SiGe2N4 (P21/m) by PBEsol => calculated minimum vertical band gap 2.672 eV
diamond (carbon), +2% (001) biaxial strain, out-of-plane dimension fixed by RPBE => calculated minimum vertical band gap 5.171 eV; vs expt.: unstrained C (diamond, Fd-3m): smallest direct gap 7.02 eV (single crystal, 295 K, reflectance)
Ta2O5 (Cmmm), +2% uniaxial strain along [010] by PBEsol => calculated minimum vertical band gap 2.785 eV; vs expt.: unstrained Ta2O5 (Amm2): band gap 4.0 eV (powder, diffuse reflectance)
alpha-cesium chloride (Pm$\bar{3}$m) by HSE06@PBE => calculated minimum vertical band gap 6.646 eV; vs expt.: band gap 8.3 eV